Computed values

When Ge substituting for Sb (site 4 of 6) in a sheet of Sb2SSeTe (1 in 18) is calculated with DFT-HSE06 (remark: doubtful: the cells may differ in a second way, such as a distortion that only some of them made, so their differences needn't come from the stated change), the calculated widest band gap in the vicinity of the Fermi level is 0.988 eV. We ran r2SCAN+rVV10 on melilite-type Ba₂FeGe₂O₇ and found that its calculated widest band gap in the vicinity of the Fermi level is 1.474 eV and its calculated energy separation between the highest filled and lowest empty states is 0.458 eV. We ran DFT-HSE06 on substitutional Co on the Mg site (Co_Mg) in magnesium orthosilicate in Fd3̄m (1-in-16 replacement) (remark: doubtful) and found that its calculated widest band gap in the vicinity of the Fermi level is 2.746 eV. In experiments on undoped Mg2SiO4 (forsterite, Pnma), the band gap is 8.8 eV. When substitutional H on the O site (H_O) in hafnium germanate in I4₁/a (1-in-16 replacement) is calculated with DFT-HSE06, the calculated widest band gap in the vicinity of the Fermi level is 3.122 eV, the calculated energy separation between the highest filled and lowest empty states is 1.402 eV, the net spin magnetic moment per cell is 1 μB and the maximum local spin moment is 0.178 μB. When substitutional Pd on the Si site (Pd_Si) in davemaoite (calcium metasilicate) in Pm3̄m (with 7.14% palladium) is calculated with DFT-HSE06 (remark: doubtful: the cells may differ in a second way, such as a distortion that only some of them made, so their differences needn't come from the stated change), the calculated widest band gap in the vicinity of the Fermi level is 3.379 eV and the calculated energy separation between the highest filled and lowest empty states is 3.379 eV. We ran DFT-HSE06 on Mg₂Pb₂SnS₅ in C2/m and found that its calculated widest band gap in the vicinity of the Fermi level is 0.421 eV and its calculated energy separation between the highest filled and lowest empty states is 0.421 eV. We ran DFT-HSE06 on Ga4AlAs4Sb in R3m and found that its calculated widest band gap in the vicinity of the Fermi level is 0.529 eV and its calculated energy separation between the highest filled and lowest empty states is 0.529 eV. We ran DFT-HSE06 on MgBi2O6 in P42/mnm and found that its calculated widest band gap in the vicinity of the Fermi level is 1.707 eV and its calculated energy separation between the highest filled and lowest empty states is 1.212 eV. As measured, it has a band gap of 1.8 eV (approximate, n-type conducting). When MgCu₂SiS₄ in Pmn2₁ is calculated with RS-DDH, the calculated widest band gap in the vicinity of the Fermi level is 3.192 eV and the calculated energy separation between the highest filled and lowest empty states is 3.192 eV. In the lab, MgCu2SiS4 (Pmn21) shows a band gap of 3.2 eV (powder, UV/Vis/NIR diffuse reflectance). We ran B1WC on zinc sulfide in P3m1 and found that its calculated widest band gap in the vicinity of the Fermi level is 3.264 eV and its calculated energy separation between the highest filled and lowest empty states is 3.264 eV. Experimentally, ZnS (phase not stated) has a band gap of 3.8 eV (n-type). When γ-gallium selenide is calculated with mBJ, the calculated widest band gap in the vicinity of the Fermi level is 1.924 eV and the calculated energy separation between the highest filled and lowest empty states is 1.924 eV. As measured, it has a band gap of 2.0 eV. When substitutional O on the F site (O_F) (site 6 of 6) in a sheet of CuV₂F₁₂ (with 2.08% oxygen) is calculated with DFT-HSE06, the calculated widest band gap in the vicinity of the Fermi level is 2.307 eV, the calculated energy separation between the highest filled and lowest empty states is 2.307 eV, the net spin magnetic moment per cell is 5 μB and the maximum local spin moment is 1.195 μB.